| crystal | symmetry | case | functional | theoretical direct band gap [eV] | measured |
|---|---|---|---|---|---|
| Ba2YTaO6 | Fm-3m | +2% uniaxial strain along [110], other dimensions held | HSE06@PBE | 5.051 | unstrained Ba2YTaO6 (Fm-3m): band gap 4.6 eV (powder, diffuse reflectance) |